Calculated properties

Ga3PAsSb [P3m1]; PET-OMat-S (machine-learned potential); E_form: -0.24 eV atom⁻¹
InGaSe2 [P4/mmm, #123]; RPBE; calculated E_g: 0.00 eV
Fe4Mn [I4/mmm]; PBEsol; magnetic moment: 1.87 μB per atom
Ta3Nb4N7 [I4mm, #107]; PET-OMat-S (machine-learned potential); lowest optical-branch frequency at the BZ center (negative for an imaginary mode): 42.05 cm⁻¹
Na2SeO3 [P321]; PET-OMat-S (machine-learned potential); mean atomic volume: 15.0 Å³/atom; vs measured: Na2SeO3 (P21/c): volume = 14.03 Å³/atom (293 K, diffraction)
MnSi2 [Fm-3m, #225]; PBE; mean atomic volume: 14.0 Å³/atom
SnSi3O8 [Cmmm, #65], under biaxial strain of +1% in the (001) plane; rigid-ion Morse (force field); mean atomic volume: 9.3 Å³/atom
Ti2NbVO8 [Cmm2, #35], under 12 GPa pressure; RPBE; near-Fermi-level density of states (DOS, window half-width ≈ 0.4 eV): 0.374 states/eV per atom; spin polarization around the Fermi energy: 76.86 %; maximum local spin moment: 1.419 Bohr magnetons
SiGe [P6_3/mmc, #194]; WC; E_form: 0.30 eV atom⁻¹
MnFeCo3Ni3 [P-4m2, #115]; vdW-DF2; near-Fermi-level density of states (DOS, window half-width ≈ 0.2 eV): 1.042 states/eV per atom; spin polarization around the Fermi energy: -59.02 %; maximum local spin moment: 3.311 Bohr magnetons
SbAlPAs [R3m, #160]; PET-OMAD-S (machine-learned potential); mean atomic volume: 26.6 Å³/atom
VCoSi [Amm2, #38], +3% (001) biaxial strain, out-of-plane dimension fixed; PBEsol; calculated E_g: 0.00 eV